First-principles data

* Sb3GaSe4Te2 (Cm, monoclinic), isolated sheet, 1-layer-thick film: PBE+D3(BJ) ΔH_f -0.17 eV per atom
* KHg2 (Imma, orthorhombic): PET-OMAD-S (machine-learned potential) ΔH_f -0.27 eV per atom; vs experimental value: formation enthalpy -20 kcal/mol (298 K)
* geikielite (MgTiO3) (R-3, rhombohedral): DFT-r2SCAN ΔH_f -3.24 eV per atom; vs experimental value: formation enthalpy -1572 kJ/mol, or -3.258 eV/atom (powder, 298 K, quoted from thermochemical tables)
* NaHg2 (P6/mmm): DFT-PBE ΔH_f -0.24 eV per atom; vs experimental value: formation enthalpy -78.24 kJ/mol (powder, 291 K, calorimetry)
* Ta3Ge2Si4 (C222, orthorhombic): PET-OMat-S (machine-learned potential) ΔH_f -0.37 eV per atom
* Hf3Ti5Si8 (Pm, monoclinic): DFT-PBE (remark: doubtful: it includes the strain energy of another functional's geometry) ΔH_f -0.79 eV per atom
* AlSc2N3 (C2/m, monoclinic): DFT (LDA) ΔH_f -2.05 eV per atom
* Ta2O5 (C2/m, monoclinic): LAK (remark: doubtful: it includes the strain energy of another functional's geometry) ΔH_f -3.18 eV per atom; vs experimental value: Ta2O5 (phase not stated): formation enthalpy -2027 kJ/mol, or -3.0014 eV/atom
* BiSb3Se2Te4 (Cm, monoclinic): PBE+D4 (remark: doubtful: it includes the strain energy of another functional's geometry) ΔH_f -0.22 eV per atom
* MoV4Si3 (I4/mcm, tetragonal): revTPSS (remark: doubtful: it includes the strain energy of another functional's geometry) ΔH_f -0.61 eV per atom
* Hf3ZrO8 (P1, triclinic): TPSS (remark: doubtful: it includes the strain energy of another functional's geometry) ΔH_f -3.58 eV per atom
* Al3GaP4 (P-43m, cubic): MS2 ΔH_f -0.68 eV per atom
* W2GeSi3 (Amm2, orthorhombic): DFT (LDA) (remark: doubtful: it includes the strain energy of another functional's geometry) ΔH_f -0.30 eV per atom
* WC-type VN: PET-OMat-S (machine-learned potential) ΔH_f -1.23 eV per atom; vs experimental value: VN (Fm-3m): formation enthalpy -217.2 kJ/mol (298 K)
* PbSnSe2 (R-3m): DFT-PBEsol ΔH_f -0.49 eV per atom
* HfTiGe2 (Pmma, orthorhombic): rev-vdW-DF2 (remark: doubtful: it includes the strain energy of another functional's geometry) ΔH_f -0.47 eV per atom
* WSSe (P-3m1, trigonal): vdW-DF-cx (remark: doubtful: it includes the strain energy of another functional's geometry) ΔH_f -0.77 eV per atom
* CdSn5O6 (Pm, monoclinic): MACE-MPA-0 (machine-learned potential) (remark: doubtful: it includes the strain energy of another functional's geometry) ΔH_f -1.32 eV per atom
* NbWMo2 (Cmm2): PET-MAD-S 1.6 (machine-learned potential) ΔH_f -0.03 eV per atom
* SnSiGeO6 (P1, triclinic): vdW-DF ΔH_f -1.82 eV per atom
* TlInBi2F8 (Cm, monoclinic): SevenNet-0 (machine-learned potential) ΔH_f -2.17 eV per atom
* Hf3SnGe2Si2O16 (P1, triclinic): DFT-PBE (remark: doubtful: it includes the strain energy of another functional's geometry) ΔH_f -2.35 eV per atom
* Fe2P-type MnFeP: DFT (LDA) (remark: doubtful: it includes the strain energy of another functional's geometry) ΔH_f -0.56 eV per atom
* Sn3SiSSe7 (P1, triclinic): DFT-r2SCAN ΔH_f -0.43 eV per atom
* W4S5SeTe2 (Cm, monoclinic): r2SCAN+D3(BJ) ΔH_f -0.66 eV per atom
* HfTi2SiO8 (Pm): SevenNet-l3i5 (machine-learned potential) ΔH_f -2.98 eV per atom
* cubic Ag2O (Pn-3m): SevenNet-l3i5 (machine-learned potential) ΔH_f -0.09 eV per atom; vs experimental value: formation enthalpy -31 kJ/mol (298 K, Kubaschewski thermochemical tables)
* orthorhombic WP2: DFT-r2SCAN (remark: doubtful: it includes the strain energy of another functional's geometry) ΔH_f -0.40 eV per atom
* Pb2SeSO6 (Pm, monoclinic): DFT-PBEsol ΔH_f -1.25 eV per atom
* TiTaW2 (P-3m1, trigonal): DFT-r2SCAN ΔH_f -0.02 eV per atom
* γ-CuTi-type ZrAg: MACE-MPA-0 (machine-learned potential) (remark: doubtful: it relaxed to a cell whose proportions differ from the given one's by over 8%) ΔH_f -0.12 eV per atom
* BaNbS3 (P6_3/mmc, hexagonal): MACE-MPA-0 (machine-learned potential) ΔH_f -1.47 eV per atom